## GeO₂ (I4₁/amd)
rigid-ion Morse (force field) results
cell volume per atom: 10 Å^3/atom
experiment: GeO2 (P42/mnm): volume 9.20 Å³/atom (diffraction)

## Al₃In₂ScS₃Te₆, two-dimensional crystal
rSCAN results
remark: doubtful
WF: 5.6 eV

## SnGe₂Te₃ (Cm)
PBEsol results
shortest nearest-neighbor distance: 2.830 Å

## In₂AlCu₃O₆(0 1 0) (C2/m), 9.5-Å-thick slab
PBE results
remark: doubtful: it includes the strain energy of another functional's geometry
surface energy σ: 1.0 J m⁻²

## ZnMgO₂ (R3m), neutral V_Mg center, calculated in a cell of 28 atoms
PBE+D3(BJ) results
M_tot per cell: 2 μB
maximum local spin moment: 0.220 μB

## WC-type MoN (P-6m2), (11-20) surface, 8.5 Å film
PBE results
WF: 4.3 eV
experiment: MoN (phase not stated): work function 5.33 eV (capacitor top electrode material)

## SnCuAg₂ (Pmn2₁)
MACE-MPA-0 (machine-learned potential) results
lowest zone-center optical phonon frequency (negative if imaginary): 57.97 cm⁻¹

## Ga₂YLaO₆ (I4̄2m)
MACE-MPA-0 (machine-learned potential) results
remark: doubtful: the cell and its end members may not have kept one structure
ΔH_mix relative to LaGaO₃ (I4/mcm) and YGaO₃ (I4/mcm): -5.758 meV/atom